Simulation summary

[DFT (r2SCAN)] BeScAlSe₄ (space group I4̄), on the lattice of BeGaAlSe4: avg. NN distance rNN = 2.290 angstrom, ⟨dNN⟩ (Sc site, 4-fold coordination) = 2.529 angstrom
[hybrid DFT (HSE06)] D019 YMg₃ (remark: doubtful: it includes the strain energy of another functional's geometry): heat of formation = -0.10 eV per atom
[MACE-MPA-0 (machine-learned potential)] Y₅Sc₃O₄ (space group C2): transverse acoustic velocity vT in polycrystalline form = 3.008 km s⁻¹, Debye temperature from elastic wave velocities = 378.3 K
[hybrid DFT (HSE06)] HfTiN₂S (space group I4mm), +0.5% biaxial strain in the (001) plane (remark: without LO-TO splitting): ω_max(Γ) = 677 1/cm
[r²SCAN+rVV10] silicon monophosphide (SiP) (space group R3m): mean atomic volume = 20.6 A^3/atom; vs experiment: SiP (Cmc21): volume = 20.64 Å³/atom (293 K, diffraction)
[hybrid DFT (HSE06)] GaAl₂As₃ (space group P3m1), +1% biaxial strain in the (10-10) plane: theoretical band-gap energy = 1.89 eV
[hybrid DFT (HSE06)] CrCoGe (space group P6₃/mmc): DOS near EF (about ±0.2 eV) = 0.449 states/eV per atom, spin polarization near EF = -23.29 %, largest local magnetic moment (spin contribution) = 3.356 μ_B
[vdW-DF-cx] Ti₂N₂O (space group C2/m): theoretical minimum direct band gap = 0.895 eV
[DFT (r2SCAN)] SrTl2P2 (space group P63/mmc) (remark: without LO-TO splitting): ω_max(Γ) = 250 1/cm
[revM11] CH₃Cl (space group Cmc2₁): theoretical minimum direct band gap = 12.70 eV
[r²SCAN+D3(BJ)] NbSO (space group Pm): heat of formation = -1.84 eV per atom
[DFT (r2SCAN)] Sr₂RhAl (space group R3m): bulk resistivity × MFP, c direction = 24.66 10⁻¹⁶ Ω m²
[DFT (r2SCAN)] MoPd₃ (space group P6₃/mmc) (remark: without LO-TO splitting): ω_max(Γ) = 233 1/cm
[DFT (r2SCAN)] TaNbCo6 (space group P4/mmm): resistivity ρ at 300 K = 10.2 μΩ cm
[B3LYP] Ba₂Ag₂AsSb (space group P6̄m2): theoretical minimum direct band gap = 0.573 eV
[DFT (r2SCAN)] TaWGeSi₃ (space group P4mm), -1.6% biaxial strain in the (100) plane (remark: without LO-TO splitting): ω_max(Γ) = 408 1/cm
[DFT (r2SCAN)] Al3N2P (space group Imm2), +0.8% biaxial strain in the (001) plane (remark: doubtful: the gap is so narrow that the bands may be crossed or inverted): theoretical minimum direct band gap = 0.135 eV
[optB88-vdW] LaScMo₁₀ (space group I4/mmm) (remark: doubtful: it includes the strain energy of another functional's geometry): heat of formation = 0.15 eV per atom
[DFT (r2SCAN)] WMo₂Al (space group Ama2): resistivity ρ at 300 K = 24.1 μΩ cm
[r²SCAN+D3(BJ)-ATM+SOC] Na₄AuI₂Cl (space group P2/m): mean atomic volume = 28.2 A^3/atom
[DFT (LDA)] Ta₃Cr (space group P4/mmm): mean atomic volume = 15.7 A^3/atom
[DFT (PBEsol)] LiSc₂NbO₆ (space group R3), +1.5% biaxial strain in the (0001) plane: softest optical mode frequency at q = 0 (negative if unstable) = 156.3 1/cm
[DFT (PBEsol)] Hf₂ZnC (space group P6₃/mmc) (remark: without LO-TO splitting): ω_max(Γ) = 594 1/cm
[SevenNet-l3i5 (machine-learned potential)] Mg₄Pt₂GaGe (space group P6̄m2): C44 = 15.68 GPa, Poisson's ratio (Voigt–Reuss–Hill average) = 0.394, polycrystalline P-wave velocity = 3.835 km s⁻¹, transverse acoustic velocity vT in polycrystalline form = 1.607 km s⁻¹, Debye temperature from elastic wave velocities = 206.2 K
[DFT (r2SCAN)] ScCu₅ (space group P6/mmm): lattice constant a = 4.843 angstrom, unit-cell parameter c = 4.039 angstrom, crystallographic density Dx = 7.341 g/cm³, avg. NN distance rNN = 2.495 angstrom
[TPSS] RbKO (space group R3̄m): mean atomic volume = 24.6 A^3/atom
[PBEsol+DMFT] BaNbNO₂ (space group P4mm): maximum long-time d-shell magnetic moment in the paramagnetic phase = 0.000 μ_B, largest instantaneous d-shell moment m_inst = 1.461 μ_B
[DFT (PBEsol)] MgCu₂SnSSe₃ (space group Cm): Hill shear modulus = 21.33 GPa, VRH-averaged elastic modulus E = 57.55 GPa, Poisson's ratio (Voigt–Reuss–Hill average) = 0.349, polycrystalline P-wave velocity = 4.321 km s⁻¹, transverse acoustic velocity vT in polycrystalline form = 2.080 km s⁻¹, Debye temperature from elastic wave velocities = 245.9 K
[HLE17] rhombohedral dibismuth triselenide, +2.4% uniaxial strain along [11-20], other dimensions held: theoretical minimum direct band gap = 0.847 eV; vs experiment: unstrained Bi2Se3 (tetradymite, R-3m): band gap = 0.27 eV (298 K)
[DFT (r2SCAN)] PdCu2 (space group P-3m1): softest optical mode frequency at q = 0 (negative if unstable) = 90.77 1/cm
[DFT (PBEsol)] BaCaZn₂Cd₂ (space group P3̄m1): heat of formation = -0.26 eV per atom
[DFT (PBEsol)] ZnInGa₃ (space group Cm): lattice constant a = 5.766 angstrom, length of lattice vector b = 5.769 angstrom, unit-cell parameter c = 6.413 angstrom, crystallographic density Dx = 6.768 g/cm³, avg. NN distance rNN = 2.636 angstrom, β angle of the conventional unit cell = 116.4 °